DFT results

orthorhombic Mg₃CO (Cmme), at 8 GPa
functional: DFT-PBE
lattice constant a: 7.141 Å
lattice constant b: 7.278 Å
lattice constant c: 4.982 Å
density: 2.589 g/cm³
mean distance to the nearest neighbour: 2.150 Å
shortest distance from O to its first shell of neighbours: 2.211 Å

orthorhombic NbCrN₂ (Pmm2)
functional: DFT-PBEsol
lattice constant a: 2.733 Å
lattice constant b: 2.807 Å
lattice constant c: 4.839 Å
density: 7.735 g/cm³
mean distance to the nearest neighbour: 2.096 Å

TaReSe3Te (P3m1), at 3 GPa
functional: PBE+D3(BJ)
lattice constant a: 3.393 Å
lattice constant c: 12.27 Å
density: 9.934 g/cm³
mean distance to the nearest neighbour: 2.576 Å
shortest distance from Re to its first shell of neighbours: 2.519 Å
longest distance from Re to its first shell of neighbours: 2.521 Å

orthorhombic SnSi₅Ge₆ (Pmm2)
functional: DFT-PBEsol
lattice constant a: 3.976 Å
lattice constant b: 11.95 Å
lattice constant c: 5.627 Å
density: 4.316 g/cm³
mean distance to the nearest neighbour: 2.413 Å

orthorhombic NbTiSiGe (Pmmm), at 10 GPa
functional: DFT-PBE
lattice constant a: 3.574 Å
lattice constant b: 3.758 Å
lattice constant c: 4.462 Å
density: 6.691 g/cm³
mean distance to the nearest neighbour: 2.593 Å
shortest distance from Ti to its first shell of neighbours: 2.593 Å

orthorhombic HfWO₅ (Pmm2)
functional: DFT-r2SCAN
lattice constant a: 3.847 Å
lattice constant b: 13.21 Å
lattice constant c: 3.885 Å
density: 7.442 g/cm³
mean distance to the nearest neighbour: 1.884 Å
shortest distance from O to its first shell of neighbours: 1.766 Å

GeSiO4 (P21)
functional: DFT-PBE
lattice constant a: 5.079 Å
lattice constant b: 5.116 Å
lattice constant c: 7.144 Å
density: 2.947 g/cm³
mean distance to the nearest neighbour: 1.673 Å
β of the conventional cell: 90.28 °

monoclinic K₂Li₄Mn₂O₅ (P2₁/c)
functional: PBE+U
lattice constant a: 6.956 Å
lattice constant b: 5.967 Å
lattice constant c: 11.29 Å
β of the conventional cell: 125.8 °

orthorhombic ordered Ge₀.₂₅Si₀.₇₅ (Pmm2), at 4 GPa
functional: DFT-PBEsol
lattice constant a: 3.838 Å
lattice constant b: 11.51 Å
lattice constant c: 5.410 Å
density: 3.269 g/cm³
mean distance to the nearest neighbour: 2.334 Å
shortest distance from Si to its first shell of neighbours: 2.320 Å

monoclinic cobalt metavanadate (C2/m)
functional: DFT-PBEsol
lattice constant a: 9.827 Å
lattice constant b: 3.254 Å
lattice constant c: 6.971 Å
density: 3.825 g/cm³
mean distance to the nearest neighbour: 1.726 Å
β of the conventional cell: 90.12 °
experimental value: a = 9.253, b = 3.504, c = 6.62 Å (300 K, neutron powder diffraction, on the paper's own axes)

cotunnite-type calcium hydride
functional: DFT-r2SCAN
lattice constant a: 5.895 Å
lattice constant b: 3.558 Å
lattice constant c: 6.772 Å
density: 1.968 g/cm³
mean distance to the nearest neighbour: 2.290 Å
shortest distance from Ca to another atom: 2.241 Å
experimental value: a = 5.925, b = 3.581, c = 6.776 Å (diffraction, on the paper's own axes), density = 1.9 g/cm³ (298 K)

tetragonal VNbO₄ (I4̄m2)
functional: DFT-PBEsol
lattice constant a: 3.857 Å
lattice constant c: 9.643 Å
density: 4.812 g/cm³
mean distance to the nearest neighbour: 1.969 Å
shortest distance from V to its first shell of neighbours: 1.971 Å
longest distance from V to its first shell of neighbours: 2.022 Å

cubic CoNi₂₁InSi₆ (F4̄3m)
functional: DFT-PBE
lattice constant a: 11.13 Å

GaB2N2P (P3m1)
functional: DFT (LDA)
lattice constant a: 2.983 Å
lattice constant c: 7.389 Å
density: 4.384 g/cm³
mean distance to the nearest neighbour: 1.640 Å
shortest distance from P to its first shell of neighbours: 1.879 Å
longest distance from P to its first shell of neighbours: 1.879 Å

cubic cesium lead bromide
functional: DFT-PBEsol
lattice constant a: 5.882 Å
density: 4.732 g/cm³
mean distance to the nearest neighbour: 3.184 Å
shortest distance from Cs to its first shell of neighbours: 4.159 Å
longest distance from Cs to its first shell of neighbours: 4.159 Å
experimental value: a = 5.874 Å (perovskite, high-temperature form); CsPbBr3 (orthorhombic, Pnma): density = 4.86 g/cm³

monoclinic K₂MgHfO₄ (C2/m), -2% uniaxial strain along [001]
functional: DFT-PBEsol
lattice constant a: 12.27 Å
lattice constant b: 3.210 Å
lattice constant c: 5.422 Å
density: 5.420 g/cm³
mean distance to the nearest neighbour: 2.237 Å
shortest distance from K to its first shell of neighbours: 2.663 Å

rhombohedral SbFeSe₃ (R3)
functional: DFT-PBEsol
lattice constant a: 6.732 Å
lattice constant c: 16.87 Å
density: 6.238 g/cm³
mean distance to the nearest neighbour: 2.481 Å
shortest distance from Se to its first shell of neighbours: 2.408 Å
longest distance from Se to its first shell of neighbours: 2.850 Å

monoclinic ordered Cd₂P₃I₀.₅Cl₀.₅ (C2), -1.6% biaxial strain in the (010) plane
functional: DFT-r2SCAN
lattice constant a: 8.060 Å
lattice constant b: 9.359 Å
lattice constant c: 7.445 Å
density: 4.790 g/cm³
mean distance to the nearest neighbour: 2.424 Å
shortest distance from P to its first shell of neighbours: 2.182 Å

trigonal ordered Hg₀.₂₅Zn₀.₇₅Se₀.₅Te₀.₅ (P3m1), -1.5% biaxial strain in the (0001) plane
functional: DFT-PBE
lattice constant a: 4.217 Å
lattice constant c: 14.35 Å
density: 6.084 g/cm³
mean distance to the nearest neighbour: 2.580 Å
shortest distance from Te to its first shell of neighbours: 2.626 Å
longest distance from Te to its first shell of neighbours: 2.798 Å

Li2PdI6 (I4/mmm), at 1 GPa
functional: DFT-PBE
lattice constant a: 8.477 Å
lattice constant c: 8.674 Å
density: 4.698 g/cm³
mean distance to the nearest neighbour: 2.937 Å
shortest distance from I to its first shell of neighbours: 2.664 Å
change in volume: -5.169 %

orthorhombic W₂MoSi₆ (C222)
functional: DFT-PBEsol
lattice constant a: 4.576 Å
lattice constant b: 7.933 Å
lattice constant c: 6.594 Å
density: 8.771 g/cm³
mean distance to the nearest neighbour: 2.556 Å
shortest distance from Mo to its first shell of neighbours: 2.564 Å

Ge2Si3 (Imm2)
functional: DFT-PBEsol
lattice constant a: 3.903 Å
lattice constant b: 19.51 Å
lattice constant c: 5.518 Å
density: 3.627 g/cm³
mean distance to the nearest neighbour: 2.372 Å

trigonal InGa₃Al₂Sb₆ (P3m1)
functional: DFT-r2SCAN
lattice constant a: 4.381 Å
lattice constant c: 21.73 Å
density: 5.096 g/cm³
mean distance to the nearest neighbour: 2.680 Å

trigonal YLiOTe (P3m1)
functional: DFT-PBE
lattice constant a: 4.055 Å
lattice constant c: 6.047 Å
density: 4.617 g/cm³
mean distance to the nearest neighbour: 2.187 Å

delta3-molybdenum mononitride, -1% biaxial strain in the (0001) plane
functional: DFT-PBEsol
lattice constant a: 5.625 Å
lattice constant c: 5.665 Å
density: 9.412 g/cm³
mean distance to the nearest neighbour: 2.130 Å
shortest distance from N to its first shell of neighbours: 2.116 Å
longest distance from N to its first shell of neighbours: 2.195 Å
experimental value: unstrained MoN (hexagonal, N superlattice, P63mc): a = 5.725, c = 5.608 Å; unstrained MoN (phase not stated): density = 9180 kg/m³

C40 chromium disilicide
functional: DFT-PBEsol
lattice constant a: 4.366 Å
lattice constant c: 6.315 Å
density: 5.168 g/cm³
mean distance to the nearest neighbour: 2.453 Å
shortest distance from Cr to another atom: 2.454 Å
experimental value: a = 4.431 Å (C40 type, 298 K), density = 4910 kg/m³ (C40)

H4FeO2Cl2 (C2/m)
functional: DFT-PBE
lattice constant a: 8.173 Å
lattice constant b: 8.411 Å
lattice constant c: 3.732 Å
density: 2.201 g/cm³
mean distance to the nearest neighbour: 1.372 Å
β of the conventional cell: 106.8 °
experimental value: a = 7.352, b = 8.561, c = 3.637 Å (298 K, X-ray powder diffraction, on the paper's own axes), density = 2.39 g/cm³ (monoclinic, 298 K)

monoclinic Sr₂HfCrO₆ (C2/m)
functional: PBE+U
lattice constant a: 9.747 Å
lattice constant b: 5.653 Å
lattice constant c: 5.688 Å
β of the conventional cell: 125.6 °

cubic mercuric sulfate (F4̄3m)
functional: DFT-PBE
lattice constant a: 8.505 Å
density: 3.203 g/cm³
mean distance to the nearest neighbour: 1.600 Å
shortest distance from Hg to its first shell of neighbours: 2.203 Å
longest distance from Hg to its first shell of neighbours: 2.203 Å
experimental value: HgSO4 (orthorhombic, Pmn21): density = 6.47 g/cm³ (298 K)

monoclinic NiSbTe₄ (P2/m)
functional: DFT-PBEsol
lattice constant a: 5.256 Å
lattice constant b: 3.988 Å
lattice constant c: 7.430 Å
density: 7.373 g/cm³
mean distance to the nearest neighbour: 2.680 Å
β of the conventional cell: 92.38 °

TiPt2Se6 (P-3m1), -1.2% uniaxial strain along [1-100]
functional: PBE+D3(BJ)
lattice constant a: 3.658 Å
lattice constant c: 15.73 Å
density: 8.242 g/cm³
mean distance to the nearest neighbour: 2.525 Å
shortest distance from Ti to its first shell of neighbours: 2.577 Å
longest distance from Ti to its first shell of neighbours: 2.589 Å

monoclinic ZrGeSi₄N₈ (Pm), -1.2% biaxial strain in the (001) plane
functional: DFT-PBE
lattice constant a: 7.827 Å
lattice constant b: 2.993 Å
lattice constant c: 7.979 Å
density: 3.890 g/cm³
mean distance to the nearest neighbour: 1.766 Å
shortest distance from N to its first shell of neighbours: 1.704 Å